First-principles data

r2SCAN predicts that trigonal RuRh₂ (11-20) in #164 (slab thickness = 4.0 Å) has an average DOS within approximately ±0.2 eV of the Fermi level of 1.488 states/eV per atom.
r2SCAN gives monoclinic Rh₂Pt₄In₅Sn₃ in #6 an average DOS within approximately ±0.4 eV of the Fermi level of 0.438 states/eV per atom and an excess enthalpy over a mechanical mixture of R-3m RhPt₂Sn₄ and R-3m RhPt₂In₄ of -2.461 meV per atom.
HSE06 predicts that cubic Fr₂NiCl₆ (110) in #225 (slab thickness = 10.9 Å) has a theoretical electronic band gap of 1.94 eV.
SG4 predicts that a neutral molybdenum vacancy (V_Mo) in tetragonal TiMoAl₄ in #119 (48-atom supercell, elemental reference states) (remark: doubtful: it includes the strain energy of another functional's geometry) has a formation energy of 0.48 eV.
r2SCAN predicts that tetragonal Ba₂IrGaN in #123 (remark: doubtful: the cell's symmetry or starting geometry may have kept it from a lower structure) has an average DOS within approximately ±0.4 eV of the Fermi level of 0.575 states/eV per atom.
HISS+SOC gives a (11-20) slab of MgZn₂P₂ (film thickness ~8 Å, plane indexed on the ordered lattice, Cd replacing the outermost Zn atoms) an E_vac − E_VBM of 4.78 eV.
r2SCAN predicts that rhombohedral Sc₄Ag₂ZnGa (11-20) in #166 (slab thickness = 4.7 Å) has a theoretical electronic band gap of 0.00 eV.
HSE06+D3(BJ) gives a 2D sheet of monoclinic PtSe₄ in #14 (2L) (remark: doubtful) an E_vac − E_CBM of 4.99 eV.
r2SCAN+rVV10 gives tetragonal WRu₃CoSi₅ (110) in #99 (slab thickness = 4.1 Å) an average DOS within approximately ±0.2 eV of the Fermi level of 0.605 states/eV per atom.
r2SCAN+SOC gives monoclinic Ti₃W₅ in #12 an average DOS within approximately ±0.4 eV of the Fermi level of 0.916 states/eV per atom.
rVV10 predicts that trigonal CuSnSb in #156 (remark: doubtful) has a G_VRH of 12.70 GPa, an E_Hill of 32.76 GPa, a Poisson's ratio (Hill) of 0.289, a longitudinal wave speed cL in a polycrystal of 2.513 km/s, an aggregate shear-wave velocity VS of 1.368 km/s and a Debye temperature (elastic) of 155.8 K.
r2SCAN-L predicts that neutral antisite titanium on the rhodium sublattice (Ti_Rh) (site 2 of 3) in tetragonal ScTi₄Rh₅ in #123 (40-atom supercell, elemental reference states) (remark: doubtful: it includes the strain energy of another functional's geometry) has a formation energy of 1.98 eV.
r2SCAN+D4 gives a substitutional sodium impurity at the calcium site (Na_Ca) in tetragonal ordered CsCaP₀.₅As₀.₅ in #99 (1/8 substitution) a net spin magnetic moment per cell of 1 Bohr magnetons and a largest local spin magnetic moment μ_spin of 0.160 Bohr magnetons.
r2SCAN predicts that the (100) surface of Sn4PSe3 in I4/mmm (14.5 Å film) has an average DOS within approximately ±0.2 eV of the Fermi level of 0.355 states/eV per atom.
PBEsol gives a substitutional zinc impurity at the gallium site (Zn_Ga) (14-fold site) in cubic ScRuGa₃ in #221 (1/18 substitution) an average DOS within approximately ±0.4 eV of the Fermi level of 0.370 states/eV per atom.
PBEsol predicts that V18Cu2NiP3 in P3 has a volume per atom of 12.2 Å³ per atom.
r2SCAN+D3(BJ) gives a neutral zinc vacancy (V_Zn) in orthorhombic CdZnGeO₄ in #63 (calculated in a cell of 28 atoms) a net spin magnetic moment per cell of 2 Bohr magnetons and a largest local spin magnetic moment μ_spin of 0.347 Bohr magnetons.
PBEsol predicts that rhombohedral MgPb₃S₂Se₂ (10-10) in #166 (slab thickness = 5.9 Å) has an E_vac − E_VBM of 4.78 eV.
PBEsol predicts that double perovskite La₂FeCoO₆ (11-20) in #148 (slab thickness = 5.4 Å) has a work function φ of 4.60 eV.
PBEsol predicts that a neutral vanadium vacancy (Vac_V) (site 2 of 4) in orthorhombic ordered V₃W₀.₅Mo₀.₅ in #38 (calculated in a cell of 32 atoms) has an average DOS within approximately ±0.4 eV of the Fermi level of 1.273 states/eV per atom.
LMBJ predicts that a substitutional phosphorus impurity at the oxygen site (P_O) (4-fold site) in LiScSi₂O₆ pyroxene in #15 (1/24 substitution) has a net spin magnetic moment per cell of 1 Bohr magnetons and a largest local spin magnetic moment μ_spin of 0.411 Bohr magnetons.
MS0 gives a neutral As interstitial in In4Ga3PAs6 in P1 (28-atom cell) (remark: doubtful) a net spin magnetic moment per cell of 0.223 Bohr magnetons and a largest local spin magnetic moment μ_spin of 0.049 Bohr magnetons.
EAM (force field) predicts that monoclinic Pd₂Pt₇AuAg in #8 has a K0 of 257 GPa.
PBEsol gives tetragonal YFe₂Ge₂ (100) in #139 (slab thickness = 5.9 Å) a theoretical electronic band gap of 0.00 eV. Experimentally, bulk YFe2Ge2 (I4/mmm) has a band gap of 0 eV (a metal, no gap).
r2SCAN predicts that a substitutional tungsten impurity at the barium site (W_Ba) in NiAs-type barium oxide (1/18 substitution) (remark: doubtful: the moment doesn't fit the electron count, so bands are partly filled on this k-mesh) has a theoretical largest eigenvalue gap in the neighborhood of the Fermi level of 2.058 eV and a theoretical highest occupied to lowest unoccupied eigenvalue gap of 0.000 eV. Measurements on undoped BaO (phase not stated) find a band gap of 3.98 eV (2 K, direct, at X).
PET-OMat-S (machine-learned potential) gives neutral antisite niobium on the titanium sublattice (Nb_Ti) in tetragonal Ti₄Nb₄Rh in #139 (27-atom supercell, elemental reference states) a formation energy of 0.03 eV.
PBEsol predicts that the (010) surface of AuAg4Sn in Amm2 (9.2 Å film) has a surface energy per unit area of 0.93 J/m2.
HSE06 predicts that rhombohedral Ba₂Au₆ZnGa (11-20) in #166 (slab thickness = 10.3 Å) (remark: doubtful: it includes the strain energy of another functional's geometry) has a surface energy per unit area of 0.57 J/m2.
r2SCAN gives a substitutional titanium impurity at the manganese site (Ti_Mn) in monoclinic Li₂MnBr₅ in #8 (1/4 substitution) a cell parameter a of 10.52 Å, a unit cell dimension b of 8.479 Å, a cell length c of 6.139 Å, a ⟨d⟩ from the doped site to its 5 NNs of 2.442 Å and a lattice volume change on a per-atom basis of 1.264 %.
PBEsol gives orthorhombic PtSnS in #29 a Debye temperature (elastic) of 320.7 K.
r2SCAN gives LaPt4Al3 in R-3m a cell parameter a of 4.270 Å and a cell length c of 26.91 Å.
HSE06 gives the (10-11) facet of rhombohedral YScO₃ (yttrium scandate) in #148 (slab thickness = 9.1 Å) an E_vac − E_CBM of 1.23 eV.